Crystal, Space group, Case, Functional, Remark, Result, measured
Bi1 Sb1 Se1 Te2, "R3m, No. 160", -, PBEsol+D3(BJ), -, bulk modulus 47 GPa, -
chromium antimonide, "P63/mmc, No. 194", at p = 10 GPa, PBE, -, volume 18.4 Å³/atom, CrSb (P63/mmc) at ambient pressure: volume 19.88 Å³/atom (diffraction)
B5 Ga1 N6, "P-62m, No. 189", -1.6% isotropic strain within the (11-20) plane, r2SCAN+D3(BJ), doubtful, mean electron effective mass 0.70 m_e, -
As3 Ga5 In1 P3, "Pm, No. 6", +2% uniaxial strain parallel to [001], MACE-MPA-0+D3(BJ) (machine-learned potential), -, volume 22.6 Å³/atom, -
NbW3Se6Te2, Pm, -1.6% uniaxial strain along [010], WC, doubtful, density of states within about 0.4 eV of the Fermi level 0.290 states/eV per atom, -
ZrPtSe4, P2/c, -1% biaxial strain in the (100) plane, HSE06@PBE, -, calculated smallest direct gap 0.941 eV, -
FeMnO2, C2/m, -, MACE-MPA-0 (machine-learned potential), -, volume 11.3 Å³/atom, -
As3 Ga3 H2, -, "sheet, fixed Ga3P3H2 cell", HSE06@PBE, doubtful, electron affinity 1.69 eV, -